With revTPSS, we obtain for W2MoGe3Si3 (space group I4mm, #107) (biaxially strained by +1% in the (001) plane) an average volume per atom of 14.3 Å³ per atom.

Calculations on ZrVC2 (space group R-3m, #166) with SCAN yield a N(E) within ~0.2 eV of EF of 0.432 states/eV per atom and an average Fermi velocity of 4.176 10⁵ m/s.

Calculations on Sn3Si5 (space group P3m1, #156) with GFN1-xTB (tight binding) yield a lowest optical phonon frequency at Γ (imaginary shown as negative) of 31.15 1/cm.

Calculations on beta-Y2Si2O7 (space group C2/m) (-1% biaxial strain in the (100) plane) with r2SCAN yield a unit cell dimension a of 6.926 Å, a b-axis length of 8.903 Å, a c of 4.689 Å, a density of 4.052 g/cm³, a mean NN distance of 1.737 Å and a min. O–1NN distance of 1.619 Å. Measurements on Y2Si2O7 (C2/m) find a = 6.873, b = 8.97, c = 4.718 Å (298 K, on the paper's own axes). Measurements on unstrained Y2Si2O7 (β, C2/m) find a density of 4.02 g/cm³ (theoretical (X-ray) density).

Calculations on Hg5STe4 (space group I4/mmm, #139) with PBE yield a density of 9.204 g/cm³, a mean NN distance of 2.894 Å, a unit cell dimension a of 4.278 Å, a c of 30.47 Å and a mean Hg-site bond distance (CN = 6) of 3.034 Å.

Calculations on Pb4SSe2Te (space group Pm, #6) with rev-vdW-DF2 yield a theoretical energy band gap of 0.15 eV.

Calculations on InMn2AlSn2 (space group P4mm, #99) (NSP calculation) with r2SCAN yield a N(E) within ~0.4 eV of EF of 0.955 states/eV per atom.

Calculations on normal spinel Mg2SnO4 with HSE06@PBE yield a theoretical energy band gap of 3.71 eV.

Calculations on Cd2Zn2S3Se (space group P3m1) with PET-OMAD-S (machine-learned potential) (remark: without LO-TO splitting) yield a top zone-centre optical mode of 330 1/cm.

With MACE-MPA-0 (machine-learned potential), we obtain for Fe2Co6NiSi3 (space group I4/mmm, #139) (uniaxially strained by +2% along [100], zero transverse strain) a ΔE vs. the undeformed cell of 5.003 meV per atom and a stress along the uniaxial loading direction (positive for tension) of 7.122 GPa.

With PET-OMat-S (machine-learned potential), we obtain for YbC6 (space group P63/mmc) (-2.25% biaxial strain in the (0001) plane, other dimensions held) a lowest optical phonon frequency at Γ (imaginary shown as negative) of -54.94 1/cm.

With r2SCAN, we obtain for BiAlO3 (space group R3m, #160) (biaxially strained by +1.5% in the (0001) plane) a unit cell dimension a of 5.450 Å, a c of 6.695 Å, a density of 8.215 g/cm³, a mean NN distance of 1.949 Å, a min. O–1NN distance of 1.875 Å and a strain along the (0001) plane normal of -0.338 %. When unstrained BiAlO3 (perovskite, R3c) is measured, the density is 8.201 g/cm³ (from unit-cell volume).

With rVV10, we obtain for Ca2BiNbO6 (space group Pmm2, #25) an average volume per atom of 16.8 Å³ per atom.

Calculations on InScN2 (space group P3m1) (+2% uniaxial strain along [1-100]) with LDA yield an average electron effective mass of 0.21 mₑ.

Calculations on fluorite-type PtAl2 with PET-OMAD-S (machine-learned potential) yield a ΔHf of -0.86 eV/atom. In the lab, it shows a formation enthalpy of -252 kJ/mol (quoted from the de Boer and Pretorius compilations).

With PBE+D3(BJ), we obtain for CdI2-type HfSe2 a C33 of 45.65 GPa and a C44 of 14.15 GPa.

Calculations on HfSiO4 (space group I-4m2, #119) (biaxially strained by -0.75% in the (001) plane) with HSE06@PBE yield a theoretical min. direct gap of 5.814 eV.

With GFN1-xTB (tight binding), we obtain for B6N5P (space group R32, #155) a mh* (harmonic average over directions) of 0.708 mₑ, a Voigt–Reuss–Hill shear modulus of 73.88 GPa, a Hill-averaged Young's modulus of 185.0 GPa, a C11 of 763.7 GPa and a C12 of 245.4 GPa.

With PBE+D3(BJ), we obtain for WReS2Se2 (space group P3m1, #156) an average volume per atom of 18.3 Å³ per atom.

With PBEsol, we obtain for Sc2InAlN4 (space group P4/mmm, #123) (at the lattice parameters of Sc2GaAlN4) a bulk elastic modulus of 277 GPa.

Calculations on GeTiO4 (space group Cmmm, #65) (at the lattice parameters of GeSiO4) with mBJ yield a theoretical min. direct gap of 2.744 eV.

With r2SCAN, we obtain for NaSb (space group P21/c, #14) (biaxially strained by -2.4% in the (100) plane) a first-shell Na bond distance (max.) of 3.646 Å and a strain along the (100) plane normal of 1.528 %.

With PBE, we obtain for Nb4Ni3P8 (space group P-4m2, #115) a N(E) within ~0.4 eV of EF of 0.418 states/eV per atom.

Calculations on La2LuAlO6 (space group C2/m, #12) with LDA yield a mh* (harmonic average over directions) of 1.329 mₑ.

With PBE+D3(BJ), we obtain for TaWTe8 (space group P422) (-1.5% uniaxial strain along [001]) an average volume per atom of 27.9 Å³ per atom.

Calculations on PbZnGeSe4 (space group I-4, #82) with rev-vdW-DF2 yield a theoretical min. direct gap of 1.043 eV.

Calculations on In4P2AsSb (space group Pmm2, #25) with SevenNet-l3i5 (machine-learned potential) yield a ΔHf of -0.20 eV/atom.

With revTPSS, we obtain for Ag2HgBi (space group F-43m) an average volume per atom of 21.6 Å³ per atom.

With PBEsol, we obtain for CdZn3S4 (space group Pm) (-2.4% biaxial strain in the (100) plane) a low-frequency dielectric constant of 8.9.

With GLLB-SC, we obtain for GeBi3SbTe7 (space group P3m1) an average electron effective mass of 0.15 mₑ.

Calculations on GeSi3O8 (space group C2, #5) (-1.2% [010] uniaxial strain) with SevenNet-l3i5+D3(BJ) (machine-learned potential) yield a ΔE vs. the undeformed cell of 0.299 meV per atom and a stress along the uniaxial loading direction (positive for tension) of -0.570 GPa.

With HSEsol, we obtain for SiO2 (space group I41/amd, #141) a theoretical energy band gap of 8.11 eV. Experiment gives SiO2 (amorphous, fused silica) a band gap of 9.0 eV (298 K).